Simulation summary

At the DFT-LDA level, In₃AlN₂Sb₂ (Pmm2, no. 25) shows a density of states within about 0.4 eV of the Fermi level of 0.333 states/eV per atom.
At the DFT (PBEsol) level, ScInAlN₃ (I4mm, no. 107) shows a hole mass (harmonic mean over directions) of 0.588 m_e.
According to DFT-LDA, NiAgCu₂Al₂ (P4mm, no. 99) (1/1 superlattice) has a density of states within about 0.4 eV of the Fermi level of 0.319 states/eV per atom.
At the WC level, Pb₄S₂SeTe (Pm, no. 6) (remark: doubtful: the cells may differ in a second way, such as a distortion that only some of them made, so their differences needn't come from the stated change) shows an electron effective mass of 0.35 electron masses.
According to DFT (PBE), SnPbGe₂P₂As₂ (Cm, no. 8) (1/1 superlattice) has a density of states within about 0.4 eV of the Fermi level of 0.305 states/eV per atom.
At the PW91 level, PdRuFe₄ (Cmmm, no. 65) (1/1 superlattice) shows a magnetic moment of 1.9 μB per atom.
At the r2SCAN meta-GGA level, Nb6InPt (Pm-3) (1 + 1 superlattice) shows a density of states within about 0.4 eV of the Fermi level of 1.107 states/eV per atom.
At the DFT (PBE) level, Cd₂SSe (P3m1, no. 156) (remark: doubtful: it includes the strain energy of another functional's geometry) shows a formation energy of -0.6 eV per atom.
According to HSE06 hybrid DFT, a two-dimensional structure of GaSe (gallium selenide) has a computed band gap of 3.0 eV.
At the PET-MAD-S 1.6 (machine-learned potential) level, BaSrZn2N2F2 (P21/m) (2 + 2 superlattice) shows a bulk modulus of 80 GPa.
According to HSE06 hybrid DFT, a two-dimensional structure of InGaS₂ (180°-twisted bilayer, S-on-Ga stacking) (remark: doubtful) has an electron affinity of 3.9 eV.
As measured, InP (F-43m) has a density of 4.8 g/cm³ (given as specific gravity). As measured, InP (P63mc) has a = 4.142, c = 6.801 Å (nanostructure, X-ray diffraction). According to DFT (PBE), WZ indium phosphide has a lattice constant a of 4.206 Å, a lattice constant c of 6.901 Å, a density of 4.578 g/cm³, a mean distance to the nearest neighbour of 2.578 Å and a mean distance from In to its 4 nearest neighbours of 2.580 Å.
According to DFT (PBEsol), Rb2Au6P2IBr (P3m1) (1 + 1 superlattice) (remark: doubtful) has a mean distance from I to its 3 nearest neighbours of 2.817 Å.
At the DFT (PBEsol) level, TaSnC2 (P3m1) (2 + 2 superlattice) shows a density of 9.049 g/cm³, a mean distance to the nearest neighbour of 2.112 Å, a lattice constant a of 3.466 Å, a lattice constant c of 11.42 Å, a mean distance from Ta to its 4 nearest neighbours of 2.100 Å and a mean distance from Sn to its 4 nearest neighbours of 2.159 Å.
According to PBE+D3(BJ), a two-dimensional structure of CdI₂ (cadmium iodide) (bilayer, parallel stacking, I above subsurface I) has an ionization energy of 6.3 eV.
At the LDA (VWN) level, a two-dimensional structure of MoSe₂ (molybdenum diselenide) (parallel-stacked bilayer, Se on top of Se) shows a computed band gap of 1.4 eV.
According to DFT (PBE), Mg₃Zn₃SSe₅ (Cm, no. 8) (1/1 superlattice) has an electron effective mass of 0.14 electron masses.
At the r2SCAN meta-GGA level, AlVSe₄ (P2/m, no. 10) shows a density of states within about 0.4 eV of the Fermi level of 0.425 states/eV per atom, a spin polarisation near the Fermi level of 41.07 % and a largest spin moment on one atom of 0.878 μB.
At the HSE06@PBE level, Mg₃Zn₃S₂Se₄ (P4̄m2, no. 115) (1/1 superlattice) shows a computed band gap of 3.0 eV.
At the SevenNet-0 (machine-learned potential) level, LaLu₂AlO₆ (R3, no. 146) shows a formation energy of -3.4 eV per atom.
In the lab, NaCl (Fm-3m) shows a band gap of 8.97 eV. According to HSE06@PBE, rock-salt NaCl (Fm-3m) has a computed band gap of 6.5 eV.
At the DFT-LDA level, a two-dimensional structure of VS₂ (vanadium disulfide) (bilayer, one layer rotated by 180°, S directly above S) shows a density of states within about 0.2 eV of the Fermi level of 0.689 states/eV per atom.
According to HSE06@PBE, a two-dimensional structure of WSSe (remark: doubtful) has an ionization energy of 5.2 eV.
According to DFT (PBEsol), MnNiAs (Pmm2, no. 25) has a density of states within about 0.4 eV of the Fermi level of 0.667 states/eV per atom, a spin polarisation near the Fermi level of -32.68 % and a largest spin moment on one atom of 2.919 μB.
According to HSE06 hybrid DFT, a sheet of InTe (two layers, turned 180°, Te over Te) has a computed band gap of 1.9 eV.
According to r2SCAN+D3(BJ), a two-dimensional structure of SnS₂ (tin disulfide) has an electron affinity of 5.1 eV.
At the MACE-MPA-0 (machine-learned potential) level, Ba₂TaSnO₆ (P4/mmm, no. 123) (1/1 superlattice) shows a formation energy of -2.7 eV per atom.
According to DFT-LDA, Nb₂Mo₃W₃ (R3̄m, no. 166) (1/1 superlattice) has a formation energy of -0.1 eV per atom.
According to rSCAN, a sheet of NiBr2 (remark: doubtful: it includes the strain energy of another functional's geometry) has a formation energy of -0.8 eV per atom.
Experiment gives GaP0.5As0.5 (alloy, F-43m) a band gap of 2.05 eV. According to r2SCAN meta-GGA, CuPt-ordered Ga2PAs (R3m) has a computed band gap of 1.5 eV.
According to PBE+D3, CaMgCd₂Cl₈ (P2/m, no. 10) (1/1 superlattice) has a volume of 25 Å³ per atom.
At the PET-OMat-S (machine-learned potential) level, CsRbSnCl6 (F-43m) (1 + 1 superlattice) shows a volume of 33 Å³ per atom.